Zn3Si2GeS9, sheet; PET-OMAD-S (machine-learned potential); formation energy from the elements -0.47 eV per atom
AlCd in R-3m, No. 166; PET-MAD-S 1.6 (machine-learned potential); formation energy from the elements 0.14 eV per atom
NaLiH4N2 in Fdd2; revPBE+D3(BJ); formation energy from the elements -0.46 eV per atom
GaAlS3 in Cc; PET-MAD-S 1.6 (machine-learned potential); formation energy from the elements -1.06 eV per atom
zirconium(IV) silicate (ZrSiO4) in F-43m, No. 216; PW91; formation energy from the elements -2.95 eV per atom [observed: ZrSiO4 (zircon, I41/amd): formation enthalpy = -2033.4 kJ/mol, or -3.5125 eV/atom]
ordered PbSe0.5Te0.5 in R-3m, No. 166; PET-OMat-S (machine-learned potential); formation energy from the elements -0.49 eV per atom
AgW3 in Pm-3m, No. 221; PET-OMat-S (machine-learned potential); formation energy from the elements 0.53 eV per atom
CrWO6 in P4cc, No. 103; GGA-PBEsol; formation energy from the elements -1.84 eV per atom
orthorhombic PtSi in Pnma; RPBE (remark: doubtful: it includes the strain energy of another functional's geometry); formation energy from the elements -0.59 eV per atom [observed: formation enthalpy = -120 kJ/mol, or -0.62 eV/atom (298.15 K)]
SnMg2S3 in P-3m1, No. 164; r²SCAN+D3(BJ); formation energy from the elements -1.28 eV per atom
SnSO in Pna21; GGA-PBEsol (remark: doubtful: it includes the strain energy of another functional's geometry); formation energy from the elements -0.83 eV per atom
BN in P-6m2, sheet, 1 layer; LDA (remark: doubtful: it includes the strain energy of another functional's geometry); formation energy from the elements -1.50 eV per atom
CdLi2GeO4 in C2221, No. 20; MACE-MPA-0+D3(BJ) (machine-learned potential); formation energy from the elements -1.93 eV per atom
wurtzite cadmium(II) telluride; AM05 (remark: doubtful: it includes the strain energy of another functional's geometry); formation energy from the elements -0.41 eV per atom [observed: CdTe (F-43m): formation enthalpy = -24.3 kcal/mol (298 K)]
NbTi2ZrB8 in Cmmm, No. 65; GGA-PBE; formation energy from the elements -0.96 eV per atom
ZrNi4As2 in P42/mnm; WC (remark: doubtful: it includes the strain energy of another functional's geometry); formation energy from the elements -0.55 eV per atom